{"compound": "ordered Mg₀.₅Zn₀.₅Te", "space_group": "P3m1", "method": "DFT-PBE", "theoretical Eg (direct) [eV]": 1.351}
{"compound": "cubic spinel germanium nitride", "method": "DFT-PBE", "polycrystalline shear modulus in the Voigt-Reuss-Hill approximation [GPa]": 158.1, "VRH Young's modulus [GPa]": 379.7, "elastic constant C11 [GPa]": 346.6, "elastic constant C12 [GPa]": 144.2, "elastic constant C44 [GPa]": 213.2, "measured": "shear modulus 188 GPa (laser ultrasonics)"}
{"compound": "HfZrCN", "space_group": "Cm", "method": "DFT (r2SCAN)", "remark": "doubtful: it includes the strain energy of another functional's geometry", "ΔE vs. Pmm2 order [meV atom⁻¹]": 12.94}
{"compound": "CdHfSb₂", "space_group": "P3m1", "method": "DFT-PBE", "density ρ [g/cm³]": 7.294, "⟨dNN⟩ [angstrom]": 2.867, "lattice parameter along the a axis [angstrom]": 4.706, "lattice parameter c [angstrom]": 6.345, "avg. NN distance at the Hf site (4 neighbors) [angstrom]": 2.880}
{"compound": "MgCd2ZnSe4", "space_group": "I-4", "method": "GLLB-SC", "hole effective mass (harmonic mean over directions) [mₑ]": 0.354}
{"compound": "manganese sulfide (MnS)", "space_group": "Cmc2₁", "method": "r2SCAN0", "theoretical band gap [eV]": 4.7}
{"compound": "ordered SnSe₀.₅Te₀.₅", "system": "2D sheet, biaxial in-plane strain ε = +2%", "method": "DFT-PBE", "strain energy per atom [meV atom⁻¹]": 8.217, "mean normal membrane stress (tension positive) [N/m]": 1.206}
{"compound": "TiMoCo₃Al₃", "space_group": "R3̄m", "method": "DFT (r2SCAN)", "magnetic moment [μ_B/atom]": 0.6}